Simulation summary

K₂RbSc₃S₆ (space group Cm) by DFT-r2SCAN → calculated smallest valence-to-conduction band gap at the same k-point 2.719 eV
AgNaSn2Cl6 (space group R3) by DFT-HSE06 → calculated smallest valence-to-conduction band gap at the same k-point 4.464 eV
AlTaO₄ (space group F-43m) by GW (G₀W₀@HSE06) → calculated smallest valence-to-conduction band gap at the same k-point 7.889 eV
CdAl₄As₄S (space group R3m) by mTASK → calculated smallest valence-to-conduction band gap at the same k-point 3.307 eV
alpha-Ge, at 3 GPa by DFT-r2SCAN → calculated smallest valence-to-conduction band gap at the same k-point 0.734 eV
MnAlGe (space group Pnma) by HSEsol → calculated smallest valence-to-conduction band gap at the same k-point 2.003 eV
w-BN (space group P63mc), +1.2% uniaxial strain along [11-20] by DFT (LDA) → calculated smallest valence-to-conduction band gap at the same k-point 7.996 eV; vs expt.: BN (hexagonal (h-BN), P63/mmc): smallest direct gap 6.4 eV (film, 300 K, photocurrent spectroscopy)
ZnTiF₆ (space group Fm-3m) by DFT-HSE06 → calculated smallest valence-to-conduction band gap at the same k-point 6.678 eV
Mg₂SnPbS₂Se₂ (space group Cm), ε = +2% along [001], all other strain components zero by DFT-HSE06 → calculated smallest valence-to-conduction band gap at the same k-point 1.952 eV
C₆N₄ (space group P2₁/c), at 2 GPa by MS0 → calculated smallest valence-to-conduction band gap at the same k-point 2.183 eV
Hg2Cd3S4Se (space group R3m) by HISS → calculated smallest valence-to-conduction band gap at the same k-point 1.142 eV
Cs₂Na₃LiBiAs (space group Pm) by r2SCANh → calculated smallest valence-to-conduction band gap at the same k-point 0.877 eV
KAlSeTe (space group I2₁2₁2₁), uniaxial [010] strain of +2.4% by DFT-HSE06 → calculated smallest valence-to-conduction band gap at the same k-point 3.306 eV, strain energy 2.193 meV per atom, uniaxial stress σ (positive in tension) 0.897 GPa
AgC₂N₃ (space group Pnma), +2% (001) biaxial strain, out-of-plane dimension fixed by DFT-HSE06 → calculated smallest valence-to-conduction band gap at the same k-point 5.150 eV
YPbO₂Cl (space group I4mm) by DD-r2SCANH → calculated smallest valence-to-conduction band gap at the same k-point 5.260 eV
Ti₂Se₃ (space group R-3c) by HISS (remark: doubtful) → calculated smallest valence-to-conduction band gap at the same k-point 1.595 eV
CdGe2I6 (space group C2/m) by r2SCAN+rVV10+SOC → calculated smallest valence-to-conduction band gap at the same k-point 2.367 eV
ScGaAl2N4 (space group Cmmm), +2% biaxial strain in the (100) plane by mBEEF → calculated smallest valence-to-conduction band gap at the same k-point 2.857 eV
BaLuO₆Br (space group P312), at 6 GPa by HSE03 → calculated smallest valence-to-conduction band gap at the same k-point 2.794 eV
vacancy-ordered double perovskite Cs2SnBr6 (space group Fm-3m) by DFT-HSE06 → calculated smallest valence-to-conduction band gap at the same k-point 2.734 eV
MgZnO₂ (space group Pmmn), +1.5% (100) biaxial strain, out-of-plane dimension fixed by DFT-HSE06 → calculated smallest valence-to-conduction band gap at the same k-point 4.456 eV; vs expt.: MgZnO2 (alloy, P63mc): band gap 4.5 eV (film)
Ba₂Ag₂SeTeF₂ (space group P4mm), +3% (100) biaxial strain, out-of-plane dimension fixed by r2SCAN+D3(BJ)-ATM → calculated smallest valence-to-conduction band gap at the same k-point 1.587 eV
HgRh2O4 (space group Fd-3m) by DD-RSH-CAM → calculated smallest valence-to-conduction band gap at the same k-point 2.889 eV
BeHg₂ZnTe₄ (space group R3m), +2.4% (10-10) biaxial strain, out-of-plane dimension fixed by GW (G₀W₀@r2SCAN) → calculated smallest valence-to-conduction band gap at the same k-point 0.552 eV